Calculated properties

AlVTe$_{4}$ [P2/m] was studied in LDA, where its net magnetic moment μ equals 0.05 Bohr magnetons per atom.
TaFe$_{3}$ [Fm$\bar{3}$m] was studied in r2SCAN, where its net magnetic moment μ equals 1.46 Bohr magnetons per atom.
Within PBEsol, the (001) surface of MnAu2 [I4/mmm] (17.4 Å film) is found to have a net magnetic moment μ of 1.37 Bohr magnetons per atom.
Within PBEsol, a (110)-oriented surface of B2 NiMn (10.1 Å thick layer) is found to have a net magnetic moment μ of 2.15 Bohr magnetons per atom.
A (10$\bar{1}$0)-oriented film of cadmium(II) oxide (≈12 Å thick, Cd → Cu substitution at the outermost Cd sites) was studied in LDA, where its net magnetic moment μ equals 0.06 Bohr magnetons per atom.
Within BLYP, a (110)-oriented surface of half-Heusler TiFeSb (4.2 Å thick layer) is found to have a net magnetic moment μ of 0.33 Bohr magnetons per atom.
Within r2SCAN, a (001)-oriented surface of alpha-iron (5.7 Å thick layer) is found to have a net magnetic moment μ of 2.92 Bohr magnetons per atom.
Within PBE, NiCO3 [R-3c] (remark: not the ground state) is found to have a net magnetic moment μ of 0.40 Bohr magnetons per atom.
Within PBEsol, a (110)-oriented surface of L10 NiPt (5.7 Å thick layer) (remark: doubtful) is found to have a net magnetic moment μ of 0.57 Bohr magnetons per atom.
Within LDA, CuScAsCl [R3m] is found to have a net magnetic moment μ of 0.00 Bohr magnetons per atom.
The (110) surface of VPtSi [F-43m] (6.1 Å film) was studied in PBEsol, where its net magnetic moment μ equals 0.23 Bohr magnetons per atom.
Within r2SCAN, a nanosheet of α-titanium(III) chloride [R$\bar{3}$] (layer count 2) is found to have a net magnetic moment μ of 0.25 Bohr magnetons per atom.
Within PBE, a (001)-oriented surface of ferrous fluoride [P4$_{2}$/mnm] (5.6 Å thick layer) (remark: not the ground state) is found to have a net magnetic moment μ of 1.33 Bohr magnetons per atom.
Within AM05, the (110) surface of FeNi2 [I4/mmm] (5.3 Å film) is found to have a net magnetic moment μ of 1.39 Bohr magnetons per atom.
A (001)-oriented surface of fcc nickel (15.8 Å thick layer) was studied in LDA, where its net magnetic moment μ equals 0.64 Bohr magnetons per atom.
A (110)-oriented surface of CoAgAl$_{2}$ [P4/mmm] (6.1 Å thick layer) was studied in LDA, where its net magnetic moment μ equals 0.05 Bohr magnetons per atom.
GeCrTe3 [R-3] was studied in r2SCAN+D3(BJ), where its net magnetic moment μ equals 0.60 Bohr magnetons per atom. In experiments on GeCrTe3 (R-3), the net moment is 0.6 μB/atom (roughly, at 2 K, by SQUID magnetometry, on a single crystal).
A nanosheet of CuSn$_{3}$O$_{4}$ [I4mm] (layer count 2) was studied in rev-vdW-DF2, where its net magnetic moment μ equals 0.06 Bohr magnetons per atom.
A (100)-oriented surface of C38-type manganese aluminum germanide (3.8 Å thick layer) was studied in PBEsol, where its net magnetic moment μ equals 0.96 Bohr magnetons per atom.
Li2CuMoWO8 [P1] was studied in PBE+U, where its net magnetic moment μ equals 0.08 Bohr magnetons per atom.
Fe$_{2}$CoPt$_{2}$Ni$_{3}$ [C2/m] was studied in RPBE, where its net magnetic moment μ equals 1.27 Bohr magnetons per atom.
Within r2SCAN, a (11$\bar{2}$0)-oriented surface of EuZn$_{2}$PAs [P3m1] (8.2 Å thick layer) is found to have a net magnetic moment μ of 1.40 Bohr magnetons per atom.
Within PBE+U, nickel(II) orthosilicate spinel (remark: doubtful) is found to have a net magnetic moment μ of 0.57 Bohr magnetons per atom.
The (10-10) surface of MnBi [P63/mmc] (14.9 Å film) was studied in rev-vdW-DF2, where its net magnetic moment μ equals 1.76 Bohr magnetons per atom.